Benchmark for C8H16N6O6S2 (P-1)

### Volume
| source | value | notes |
|---|---|---|
| r²SCAN+rVV10 | 9.1 Å³/atom | calculated |
| expt. | 9.47 Å³/atom | 296 K, diffraction |